HSE run on Ca(SCN)2 [C2/c] finished: calculated Eg (direct) = 4.76 eV
HSE run on ZrOS [P213] finished: calculated Eg (direct) = 4.24 eV
HSE run on cubic BaF2 finished: calculated Eg (direct) = 8.88 eV, calculated Eg (with SOC) = 8.75 eV [experimental value: smallest direct gap = 11.0 eV (fluorite, single crystal, Γ15-Γ1 interband transition, above exciton peak, reflection spectra), band gap = 10.5 eV]
HSE run on GaAl2N3 [Cm] finished: calculated Eg (direct) = 4.68 eV [experimental value: GaAl2N3 (alloy, P63mc): band gap = 4.87 eV (film, optical transmittance and reflectance)]
HSE run on Sr3V2O8 [R-3m] finished: calculated Eg (direct) = 5.48 eV [experimental value: optical gap = 3.85 eV (rhombohedral, fundamental absorption boundary, optical absorption)]
HSE run on wurtzite GaAs [P63mc] finished: calculated Eg (direct) = 1.44 eV [experimental value: GaAs (cubic, F-43m): band gap = 1.42 eV (direct)]
HSE run on β-Ga2O3 finished: calculated Eg (direct) = 4.20 eV [experimental value: smallest direct gap = 4.9 eV (β, ARPES)]
HSE run on K2CaI4 [Pbam] finished: calculated Eg (direct) = 4.81 eV, calculated Eg (with SOC) = 4.51 eV
HSE run on CuIn2AsTe2 [I-4m2] finished: calculated Eg (direct) = 0.61 eV, calculated Eg (with SOC) = 0.41 eV
HSE run on BaBiF5 [P21/c] finished: calculated Eg (direct) = 6.74 eV
HSE run on scheelite-type BaMoO4 [I41/a] finished: calculated Eg (direct) = 5.58 eV, calculated Eg (with SOC) = 5.57 eV [experimental value: optical gap = 4.5 eV (scheelite, powder, ball-milled 5 h at 500 rpm, crystallite size 24 nm, UV-Vis absorption), optical gap = 4.47 eV (scheelite, powder, ball-milled 30 min at 850 rpm, crystallite size 27 nm, UV-Vis absorption)]
HSE run on Sr2ScF7 [P21/c] finished: calculated Eg (direct) = 9.04 eV, calculated Eg (with SOC) = 9.00 eV